Calculated properties

Task: estimate the HSE result for MgAs2O6 [P42/mnm, no. 136].
Answer: calculated min. direct gap 2.86 eV and calculated density 5.36 g/cm³

Q: What does HSE give for HfF4 [I4/mmm, no. 139]?
A: The calculated min. direct gap is 7.44 eV and the calculated E_gap with SO coupling is 7.35 eV.

Q: What does r2SCANh give for perovskite TiCdO3 [Pnma, no. 62]?
A: The calculated min. direct gap is 3.48 eV, the calculated E_gap with SO coupling is 3.47 eV, the calculated density is 6.36 g/cm³ and the energy relative to competing phases is 28 meV atom⁻¹.
In experiments on it, the band gap is 2.8 eV (powder, diffuse reflectance) and the density is 6.32 g/cm³ (perovskite).

Q: What does HSE give for InLiTe2 [P-4m2, no. 115]?
A: The calculated min. direct gap is 1.69 eV.
As measured, InLiTe2 (chalcopyrite, I-42d) has a band gap of 1.46 eV.

Q: What does HSE give for HgBaGeTe4 [Ama2, no. 40]?
A: The calculated min. direct gap is 1.14 eV and the calculated E_gap with SO coupling is 0.90 eV.

Task: estimate the r2SCAN+rVV10 result for anti-bixbyite Mg3As2.
Answer: calculated min. direct gap 1.80 eV
Experiment gives it a band gap of 2.6 eV (cubic).

Task: estimate the r2SCANh result for Zn3Te2S [Cc, no. 9].
Answer: calculated min. direct gap 2.37 eV, calculated E_gap with SO coupling 2.19 eV, calculated density 5.30 g/cm³ and energy relative to competing phases 36 meV atom⁻¹

Task: estimate the HSE result for Cu2Ca2OI5 [C2/m, no. 12].
Answer: calculated min. direct gap 2.87 eV